PBE+U run on tetragonal Ca4Cr3O10 [I4/mmm, #139] finished: largest local magnetic moment (spin contribution) = 2.360 Bohr magnetons
PBE+U run on tetragonal Li2CuFeO3 [P4_2/mnm, #136] finished: largest local magnetic moment (spin contribution) = 4.030 Bohr magnetons
PBEsol run on NiClI, sheet, +0.5% biaxial strain in its plane finished: largest local magnetic moment (spin contribution) = 1.330 Bohr magnetons, elastic strain energy = 0.084 meV atom⁻¹, avg. in-plane σ2D (tension > 0) = 0.242 N/m
r²SCAN run on bixbyite V2O3 finished: largest local magnetic moment (spin contribution) = 1.988 Bohr magnetons; vs experimental value: ordered moment = 0.71 μB (cubic bixbyite, for V, 4 K, neutron powder diffraction)
PBE run on monoclinic MgCdCo2O4 [Pm, #6] (remark: not the ground state) finished: largest local magnetic moment (spin contribution) = 2.536 Bohr magnetons
PBEsol run on FeNiO2 [C2/m], +1% uniaxial strain along [010], other dimensions held finished: largest local magnetic moment (spin contribution) = 3.324 Bohr magnetons, elastic strain energy = 0.641 meV atom⁻¹, axial stress under uniaxial loading (tensile positive) = 2.344 GPa
PBEsol run on hexagonal ordered MnSe0.5Te0.5 [P-6m2, #187] finished: largest local magnetic moment (spin contribution) = 3.880 Bohr magnetons
PBE+U run on orthorhombic CaFe2Sb3O8 [Ama2, #40] finished: largest local magnetic moment (spin contribution) = 4.290 Bohr magnetons
RPBE run on monoclinic MnZnS2 [Cm, #8], (001)-plane biaxial strain: +1% finished: largest local magnetic moment (spin contribution) = 4.058 Bohr magnetons
PBEsol run on perovskite RbMnF3, (001)-plane biaxial strain: +2% finished: largest local magnetic moment (spin contribution) = 4.076 Bohr magnetons, elastic strain energy = 4.122 meV atom⁻¹, half-trace of the in-plane stress tensor (compression negative) = 2.209 GPa
BLYP run on orthorhombic MnZn3SeTe3 [Amm2, #38], under 2 GPa finished: largest local magnetic moment (spin contribution) = 4.156 Bohr magnetons
PBE+U run on trigonal Li2Cr2Al2O7 [P-31c, #163] finished: largest local magnetic moment (spin contribution) = 2.810 Bohr magnetons
LAK run on monoclinic NaFeSn2O6 [C2/c, #15], +1.6% biaxial strain parallel to (001), zero out-of-plane strain (remark: not the ground state) finished: largest local magnetic moment (spin contribution) = 4.162 Bohr magnetons
PBE run on cubic Ti2CoSi [F-43m, #216], (001)-plane biaxial strain: +1% finished: largest local magnetic moment (spin contribution) = 1.158 Bohr magnetons, elastic strain energy = 1.353 meV atom⁻¹, half-trace of the in-plane stress tensor (compression negative) = 2.285 GPa
PBE run on NaVO2 [R-3m], -1.5% biaxial strain in the (001) plane (remark: not the ground state) finished: largest local magnetic moment (spin contribution) = 1.450 Bohr magnetons; vs experimental value: unstrained NaVO2 (C2/m): ordered moment = 0.98 μB (powder, for V)
r²SCAN run on rhombohedral Ca2MnMoO6 [R-3m, #166] finished: largest local magnetic moment (spin contribution) = 4.390 Bohr magnetons
PBE run on HfNi12Ga3 [P4/mmm], +2% biaxial strain in the (001) plane finished: largest local magnetic moment (spin contribution) = 0.004 Bohr magnetons
r²SCAN run on triclinic CuNiRh2F12 [P-1, #2] finished: largest local magnetic moment (spin contribution) = 1.799 Bohr magnetons
PBE run on rhombohedral Bi2FeAlO6 [R3, #146], +3% [0001] uniaxial strain finished: largest local magnetic moment (spin contribution) = 3.705 Bohr magnetons, elastic strain energy = 4.250 meV atom⁻¹, axial stress under uniaxial loading (tensile positive) = 4.010 GPa
r²SCAN+rVV10 run on orthorhombic MnSeO4 [Pnma, #62] (remark: not the ground state) finished: largest local magnetic moment (spin contribution) = 4.521 Bohr magnetons; vs experimental value: ordered moment = 4.95 μB (β, ZnSO4 type, for Mn, 5 K, neutron diffraction)
PBE+U run on hexagonal Mn2S3O9 [P6_3/m, #176] finished: largest local magnetic moment (spin contribution) = 4.440 Bohr magnetons
r²SCAN run on trigonal YCoTeO6 [P-31c, #163] finished: largest local magnetic moment (spin contribution) = 0.000 Bohr magnetons
PBE run on orthorhombic Ca2Fe3Ge2 [Pmma, #51] finished: largest local magnetic moment (spin contribution) = 2.200 Bohr magnetons
PBE+U run on monoclinic Mn2NiTeO6 [P2_1/c, #14] finished: largest local magnetic moment (spin contribution) = 4.620 Bohr magnetons
r²SCAN run on rhombohedral Cs2Mn3CoF12 [R-3m, #166] finished: largest local magnetic moment (spin contribution) = 4.280 Bohr magnetons
PBE run on tetragonal WCrO4 [P-42_1m, #113], (110)-plane biaxial strain: +3% finished: largest local magnetic moment (spin contribution) = 1.926 Bohr magnetons
PBEsol run on NiCO3 [R-3c], +2% uniaxial strain along [11-20] finished: largest local magnetic moment (spin contribution) = 1.514 Bohr magnetons, elastic strain energy = 2.359 meV atom⁻¹, axial stress under uniaxial loading (tensile positive) = 4.539 GPa; vs experimental value: NiCO3 (R-3c): ordered moment = 1.9 μB (for Ni, at 4.5 K, by neutron diffraction, on a powder)
PBE run on cubic GeMn2O4 [Fd-3m, #227] (remark: not the ground state) finished: largest local magnetic moment (spin contribution) = 4.087 Bohr magnetons
PBE run on orthorhombic Ti2NbVO8 [Cmm2, #35], +2.4% [010] uniaxial strain finished: largest local magnetic moment (spin contribution) = 1.264 Bohr magnetons, elastic strain energy = 5.168 meV atom⁻¹, axial stress under uniaxial loading (tensile positive) = 6.220 GPa
PW91 run on Ca2TiMnO6 [P4/mmm] (remark: not the ground state) finished: largest local magnetic moment (spin contribution) = 2.556 Bohr magnetons
HSE06 run on monoclinic Ti2Nb3CrN6 [Cm, #8] finished: largest local magnetic moment (spin contribution) = 2.643 Bohr magnetons
RPBE+U run on H2NiSeO5 [C2/c] finished: largest local magnetic moment (spin contribution) = 1.839 Bohr magnetons